## PbTl<sub>2</sub>HgCl<sub>4</sub> (space group C2/m, No. 12)
GGA-PBEsol results
lowest zone-center optical phonon frequency (negative if imaginary): 15.97 cm⁻¹
⟨ε<sub>∞</sub>⟩: 5.474
direction-averaged n(0): 2.340

## AgSr<sub>2</sub> (space group Pnnm, No. 58), at 1 GPa
OFR2 results
volume per atom: 40.1 Å^3/atom

## BaCu2Sn (space group R-3m)
r2SCAN+SOC results
density of states within about 0.2 eV of the Fermi energy: 0.341 states/eV per atom
average Fermi velocity: 6.427 10⁵ m/s

## GaZnAuTi (space group Pmmm, No. 47)
PET-OMAD-S (machine-learned potential) results
ΔH<sub>f</sub>: -0.39 eV/atom

## Ga<sub>3</sub>Ca<sub>3</sub>Ge<sub>2</sub>SbO<sub>14</sub> (space group P321, No. 150), lattice fixed to that of Sr<sub>3</sub>Ga<sub>3</sub>Ge<sub>2</sub>SbO<sub>14</sub>
MACE-MPA-0 (machine-learned potential) results
remark: without LO-TO splitting
highest Γ-point phonon frequency: 727 cm⁻¹

## Nb6As5P (space group P-62m), on the lattice of Mo6As5P
GGA-PBEsol results
remark: without LO-TO splitting
highest Γ-point phonon frequency: 412 cm⁻¹

## Ca2Pd3Si (space group R-3m)
HSE results
volume per atom: 18.4 Å^3/atom

## BaSrZnB2O6 (space group Cm)
r²SCAN results
electron band mass: 0.49 m_0

## Zn<sub>2</sub>Cd<sub>2</sub>S<sub>3</sub>Te (space group R3m, No. 160), (0001)-plane biaxial strain: -2%
HISS+SOC results
theoretical smallest direct gap: 0.364 eV
strain energy per atom: 7.026 meV/atom
mean in-plane stress σ<sub>∥</sub> (positive = tensile): -2.395 GPa

## GaLiNa<sub>2</sub>I<sub>4</sub> (space group I4/mmm, No. 139)
HLE16 results
directionally averaged hole effective mass (harmonic mean): 0.430 m_0

## chalcostibite CuSbS<sub>2</sub>, +0.5% strain applied along the [001] axis
r²SCAN results
lowest zone-center optical phonon frequency (negative if imaginary): 35.37 cm⁻¹
direction-averaged lattice contribution to the thermal conductivity at 300 K: 3.219 W/m-K
mean phonon thermal conductivity κ<sub>ph</sub> at 300 K, excluding phonon-isotope scattering: 3.229 W/m-K
experiment: unstrained CuSbS2 (Pnma): thermal conductivity 1.5 W/(m K) (300 K)

## GeBiTe3 (space group R-3), +3% uniaxial strain along [1-100]
PET-OMat-S+D3(BJ) (machine-learned potential) results
strain energy per atom: 3.092 meV/atom
uniaxial normal stress (compression negative): 1.004 GPa

## monoclinic Al₂BiSbTe₄ (space group P2/m), pressurized to 3 GPa
r²SCAN results
lattice parameter a: 6.945 Å
lattice parameter b: 4.002 Å
c: 8.011 Å
volumetric mass density: 6.970 g cm⁻³
mean NN distance: 2.912 Å
shortest Bi–neighbor distance in the first coordination shell: 3.204 Å

## ZnIrBa<sub>2</sub>O<sub>6</sub> (space group Fm-3m, No. 225), at 12 GPa
HSE results
remark: not the ground state
lattice parameter a: 7.893 Å
volumetric mass density: 8.488 g cm⁻³
mean NN distance: 2.092 Å
shortest Ir–neighbor distance in the first coordination shell: 1.899 Å
longest center-to-vertex distance in the Ir coordination polyhedron: 1.899 Å
relative volume change: -7.038 %

## Sc2TeS (space group P63/mmc), -3.6% biaxial strain in the (0001) plane
r²SCAN results
volume per atom: 20.1 Å^3/atom

## AlPt3 (space group Pm-3m)
HISS results
remark: without LO-TO splitting
highest Γ-point phonon frequency: 224 cm⁻¹

## CdMg<sub>2</sub>CaO<sub>4</sub> (space group Cmmm, No. 65)
r²SCAN results
electron band mass: 0.32 m_0

## Pb<sub>2</sub>ZnMgBr<sub>8</sub> (space group C2/m, No. 12), -1.5% strain applied along the [010] axis
rVV10 results
theoretical electronic band gap: 2.31 eV

## BeZn3Hg2S5Se (space group Cm)
HSE results
lowest zone-center optical phonon frequency (negative if imaginary): 24.46 cm⁻¹

## Co<sub>3</sub>BeTa<sub>2</sub> (space group R-3m, No. 166), lattice fixed to that of Ta<sub>2</sub>BeNb<sub>3</sub>
HSE results
lowest zone-center optical phonon frequency (negative if imaginary): 33.23 cm⁻¹

## CdHg<sub>4</sub>S<sub>5</sub> (space group R3m, No. 160), lattice fixed to that of Hg<sub>4</sub>ZnS<sub>5</sub>
r²SCAN results
mean NN distance: 2.515 Å
mean distance between the cadmium site and the 4 closest atoms: 2.507 Å

## AgRhRu<sub>4</sub> (space group P-6m2, No. 187)
optPBE-vdW results
volume per atom: 14.6 Å^3/atom

## LaFBr<sub>2</sub> (space group P6<sub>3</sub>/mmc, No. 194), +1.5% strain applied along the [11-20] axis
PBEsol+D3(BJ) results
remark: doubtful: it relaxed to a cell whose proportions differ from the given one's by over 8%
strain energy per atom: 1.359 meV/atom
uniaxial normal stress (compression negative): 1.134 GPa

## PbMgLi<sub>2</sub>Se<sub>4</sub> (space group I-4, No. 82)
GGA-PBEsol results
ΔH<sub>f</sub>: -0.80 eV/atom